Within DFT-PBEsol, TaNb4Mo in Cmmm is found to have a volume of 17 Å³/atom.
BaSiCl5F in I4mm was studied in DFT (LDA), where its volume equals 31 Å³/atom.
Within DFT (r2SCAN), rock salt magnesium selenide in Fm-3m is found to have a volume of 20 Å³/atom.
AuCd-type PtMo was studied in r²SCAN+SOC, where its volume equals 15 Å³/atom.
Within GFN1-xTB (tight binding), AlB4N5 in R3m is found to have a volume of 7 Å³/atom.
Within DFT-PBEsol, PtTi in Cmcm is found to have a volume of 15 Å³/atom. Experimentally, PtTi (Pm-3m) has a volume of 16.26 Å³/atom (diffraction).
Within hybrid DFT (HSE06), Al4V2Sc in I4/mmm is found to have a volume of 16 Å³/atom.
AlSc2N3 in I4/mmm (under 4.5 GPa) was studied in DFT (r2SCAN), where its volume equals 10 Å³/atom.
Within SCAN, In5RhLa in P4/mmm is found to have a volume of 24 Å³/atom.
Within DFT (r2SCAN), ordered Cd0.4Hg0.4Zn0.2S in R3m ((0001)-plane biaxial strain: -1.5%) is found to have a volume of 24 Å³/atom.
Within Stillinger-Weber (force field), ordered CdS0.625Te0.375 in P3m1 is found to have a volume of 28 Å³/atom.
Within MS2, Sn2CaS3 in I4/mmm is found to have a volume of 24 Å³/atom.